| Compound | Space group | observed | Theory | Atomic volume [Å³/atom] |
|---|---|---|---|---|
| Mg3ZnTe4 | I-42m | - | DFT-HSE06 | 32.6 |
| K2SrTaNb5Cl18 | P1 | - | DFT-HSE06 | 25.2 |
| La2IrPd3Ge4 | P-4m2 | - | DFT-r2SCAN | 19.3 |
| B1 aluminum nitride | - | AlN (P63mc): volume 10.43 Å³/atom (diffraction) | DFT-r2SCAN | 8.2 |